DFT results

Al1 Mn2 Pb1 in P4/mmm, in the Mn2GaAl lattice by HLE17 => theoretical band gap 0.0 eV
W2Ru5Cu in Amm2 by MACE-MPA-0 (machine-learned potential) => formation energy 0.0 eV/atom
Cd2 Hg1 S4 Zn1 in Cm by r2SCAN => hole mass (harmonic mean over directions) 0.385 m_e, energy relative to the Pm order with 62% unlike pairs -5.602 meV/atom
Mg1 Na4 Se8 Si2 Zn1 in Amm2, at 1 GPa by r2SCAN => volume 26 Å³/atom
Ag1 F6 S16 Sb1 in C2/c, at 1.5 GPa by r2SCAN+D3(BJ) => hole mass (harmonic mean over directions) 2.382 m_e
C7H7IO4 in P-1 by DD-PBE0 => theoretical band gap 5.0 eV
Ag7 Cu1 in Pmmm by PET-OMAD-S (machine-learned potential) => shear modulus (Hill average) 38.09 GPa, Young's modulus (Hill average) 103.2 GPa, energy relative to the P4/mmm structure 11.80 meV/atom, Poisson's ratio (Hill average) 0.354, longitudinal speed of sound in a polycrystal 3.988 km/s, transverse speed of sound in a polycrystal 1.894 km/s
S in I4/mmm, at 1 GPa by optB88-vdW => volume 22 Å³/atom [measured: S (Fddd) at ambient pressure: volume = 25.78 Å³/atom (diffraction)]
fcc Cu by PBEsol => density of states within about 0.2 eV of the Fermi level 0.299 states/eV per atom, mean Fermi velocity 10.91 10⁵ m/s
Al2 Fe6 O1 in Fm-3m, 120° spin structure by LDA (remark: doubtful) => energy relative to the parallel start 25.32 meV per Fe atom
Hf1 Ir2 Sc1 in Fm-3m by PBEsol => formation energy -1.0 eV/atom
Al5 Pt1 Ti4 in P4/mmm by EAM (force field) (remark: doubtful: it relaxed to a cell whose proportions differ from the given one's by over 8%) => shear modulus (Hill average) 27.82 GPa, Young's modulus (Hill average) 75.32 GPa, elastic constant C11 169.5 GPa, elastic constant C12 56.43 GPa, elastic constant C13 69.27 GPa, elastic constant C33 85.59 GPa
C18H8S4 in P21/c by LDA (remark: doubtful: it includes the strain energy of another functional's geometry) => formation energy 0.1 eV/atom
S2 Se5 Te1 W4 in P3m1 by rev-vdW-DF2 => theoretical band gap 0.3 eV
Ni7 V1 in Fm-3m by PBEsol+SOC => theoretical band gap 0.0 eV
Zr3Ni4Ge4 in Immm, +3% shear strain between [100] and [010] by r2SCAN => mean distance to the nearest neighbour 2.483 Å, shortest distance from Ni to its first shell of neighbours 2.373 Å, longest distance from Ni to its first shell of neighbours 2.889 Å
Se in C2221, -1% uniaxial strain along [010] by GW (G0W0 from r2SCAN) => theoretical smallest direct gap 2.124 eV [measured: unstrained Se (P3221): smallest direct gap = 1.95 eV (at an unstated temperature)]
CsCl-type MgY by BLYP => bulk modulus 42 GPa [measured: bulk modulus = 42 GPa (Voigt average from measured stiffnesses)]
In2 Mo1 O8 Sb1 in Cmmm by HSE06 => theoretical band gap 2.1 eV
Al3 B1 P4 in Amm2 by r2SCAN (remark: doubtful) => electron effective mass 0.52 m_e
Al3 Co1 Cu8 Ti4 in P4/mmm, -1.6% (001) biaxial strain by PET-OMat-S (machine-learned potential) => energy relative to the unstrained cell 1.048 meV/atom, mean in-plane stress, positive in tension -0.730 GPa
Au2GaSn2 in Cmc21 by MACE-MPA-0 (machine-learned potential) => bulk modulus 53 GPa
Ag1 Au1 In8 in C222 by MS2 (remark: doubtful: it includes the strain energy of another functional's geometry) => formation energy -0.1 eV/atom
Cr1 Fe1 O6 Sr4 in C2/m, uniaxial strain ∥ [001]: +1.6% by r2SCAN => magnetic moment 0.0 μB/atom
Ga1 Ni4 Pt4 in I4/mmm by MACE-MPA-0 (machine-learned potential) (remark: without LO-TO splitting) => highest zone-center phonon 224 cm-1
C36H30S6 in P-1 by LDA (remark: doubtful: it includes the strain energy of another functional's geometry) => formation energy 0.0 eV/atom
ZnTi4In5 in P4/mmm by HSE06 => formation energy -0.1 eV/atom
As1 S1 U1 in P4/nmm by PET-OMat-S (machine-learned potential) => volume 20 Å³/atom [measured: volume = 20.41 Å³/atom (diffraction)]
Co4 Pt1 Ti1 in F-43m, (111)-plane biaxial strain: -1.5%, cell clamped out of plane by EAM (force field) => energy relative to the unstrained cell 8.651 meV/atom, mean in-plane stress, positive in tension -7.613 GPa
Ba4 O12 Ru2 Ta1 Zr1 in R-3m, -0.5% (0001) biaxial strain by r2SCAN+D3(BJ) => magnetic moment 0.1 μB/atom
gamma-N, at 4 GPa by rVV10 => volume 14 Å³/atom
Ag5 Eu4 Sr1 in P4/mmm by WC (remark: doubtful) => density of states within about 0.2 eV of the Fermi level 1.145 states/eV per atom